Benchmark for CsCuO2 (Cmcm)

### Volume
| source | value | notes |
|---|---|---|
| r2SCAN meta-GGA | 21.92 Å³/atom | calculated |
| HSE06 hybrid DFT | 22.13 Å³/atom | calculated |
| r2SCAN+U | 21.91 Å³/atom | calculated |
| SevenNet-0 (machine-learned potential) | 22.86 Å³/atom | calculated |
| GGA-PBE | 22.92 Å³/atom | calculated |
| r2SCAN+rVV10 | 21.35 Å³/atom | calculated |
| PET-OMAD-S (machine-learned potential) | 21.33 Å³/atom | calculated |
| PBEsol+D3(BJ) | 20.54 Å³/atom | calculated |
| TM | 21.59 Å³/atom | calculated |
| PET-MAD-S 1.6 (machine-learned potential) | 21.75 Å³/atom | calculated |
| DFT-LDA | 20.09 Å³/atom | calculated |
| GGA-PBEsol | 21.48 Å³/atom | calculated |
| expt. | 21.59 Å³/atom | diffraction |